Within r2SCAN+D3, BaO11V6 (No. 194) is found to have a lattice constant a of 5.787 Å and a lattice constant c of 13.172 Å.
Within vdW-DF3-opt2, rock-salt barium sulphide (No. 225) is found to have a lattice constant a of 6.362 Å. In the lab, BaS (Fm-3m) shows a = 6.39 Å (rock salt).
lithium hydride (LiH) (No. 225) was studied in HSE, where its lattice constant a equals 3.988 Å. Experiment gives it a = 4.027 Å (diffraction).
malayaite (CaO5SiSn) was studied in PBE0, where its lattice constant a equals 6.717 Å, its lattice constant b equals 8.883 Å, its lattice constant c equals 7.192 Å and its cell angle β equals 113.69 degrees. Experiment gives CaO5SiSn (C2/c) a = 6.668 Å (X-ray diffraction, on the paper's own axes).
Ba2InSe5Sm (No. 36) was studied in BLYP, where its lattice constant a equals 4.407 Å, its lattice constant b equals 19.812 Å and its lattice constant c equals 13.814 Å. Experimentally, it has a = 4.287, b = 18.805, c = 13.25 Å (153 K, diffraction, on the paper's own axes).
Within PBE+D3, β-BiKSe2 is found to have a lattice constant a of 4.249 Å and a lattice constant c of 22.893 Å. In experiments on it, a = 4.264, c = 23.029 Å (298 K, diffraction).
lithium tetrahydroborate (LiBH4) (No. 62) was studied in MS2, where its lattice constant a equals 7.110 Å, its lattice constant b equals 4.364 Å and its lattice constant c equals 6.517 Å.
Within PBE+D3, antifluorite magnesium plumbide is found to have a lattice constant a of 6.802 Å. Measurements on it find a = 6.815 Å (293 K, diffraction).
Ba2InSmTe5 (No. 36) was studied in RPBE, where its lattice constant a equals 4.658 Å, its lattice constant b equals 21.165 Å and its lattice constant c equals 14.553 Å. In experiments on Ba2InSmTe5 (Cmc21), a = 4.535, b = 20.151, c = 14.086 Å (153 K, diffraction, on the paper's own axes).
GdPd3 (No. 221) was studied in vdW-DF2, where its lattice constant a equals 4.287 Å. As measured, GdPd3 (Pm-3m) has a = 4.092 Å (cubic AuCu3 type, 300 K, powder X-ray diffraction).
Within r²SCAN, LiCu3TiS4 (P-43m) is found to have a lattice constant a of 5.473 Å. In experiments on LiCu3TiS4 (P-43m), a = 5.506 Å (single crystal, 293 K, single-crystal X-ray diffraction).
Within LDA, 1T-titanium(IV) sulfide is found to have a lattice constant a of 3.316 Å and a lattice constant c of 5.436 Å. When it is measured, a = 3.405, c = 5.699 Å (1T).
α-anhydrous borax was studied in BEEF-vdW, where its lattice constant a equals 6.609 Å, its lattice constant b equals 8.727 Å, its lattice constant c equals 10.628 Å, its cell angle α equals 93.28 degrees, its cell angle β equals 94.63 degrees and its cell angle γ equals 90.79 degrees.
LuMnO3 (P63cm) was studied in r2SCAN+U, where its lattice constant a equals 6.030 Å and its lattice constant c equals 11.391 Å. Measurements on LuMnO3 (P63cm) find a = 6.045, c = 11.394 Å.
Within r2SCAN+rVV10, GeMnRu2 (No. 225) is found to have a lattice constant a of 5.954 Å. Measurements on it find a = 5.985 Å (L21, 298 K).
delta-aluminium oxyhydroxide (No. 31) was studied in rVV10, where its lattice constant a equals 2.871 Å, its lattice constant b equals 4.287 Å and its lattice constant c equals 4.788 Å. Experimentally, AlO(OH) (Pmn21) has a = 2.832, b = 4.224, c = 4.713 Å (diffraction, on the paper's own axes).
Within HSE, Ge3Zr5 (No. 193) is found to have a lattice constant a of 8.042 Å and a lattice constant c of 5.630 Å. As measured, it has a = 8.049, c = 5.613 Å (hexagonal Mn5Si3-type, powder, XRD Rietveld refinement).
D022 TiAl3 (I4/mmm) was studied in BLYP, where its lattice constant a equals 3.878 Å and its lattice constant c equals 8.743 Å. When it is measured, a = 3.854, c = 8.584 Å (diffraction).
Within PBE0, Be2C (Fm-3m) is found to have a lattice constant a of 4.306 Å. When Be2C (Fm-3m) is measured, a = 4.34 Å (CaF2 type).
OsTe2 (Pa-3) was studied in LDA, where its lattice constant a equals 6.359 Å. Experimentally, it has a = 6.38 Å (C2 (pyrite type), diffraction).
Heusler CuRh2Sn (No. 225) was studied in r²SCAN, where its lattice constant a equals 6.154 Å. Experimentally, it has a = 6.146 Å (L21 Heusler, powder, 298 K).
BiSeI (Pnma) was studied in r²SCAN, where its lattice constant a equals 8.956 Å and its lattice constant c equals 11.050 Å. Experimentally, it has a = 8.707, b = 4.22, c = 10.584 Å (on the paper's own axes).
colquiriite lithium calcium aluminum fluoride was studied in B3LYP, where its lattice constant a equals 5.039 Å and its lattice constant c equals 9.739 Å. When it is measured, a = 5.008, c = 9.643 Å.
rock-salt thorium mononitride was studied in SCAN, where its lattice constant a equals 5.160 Å. In the lab, it shows a = 5.167 Å (rocksalt).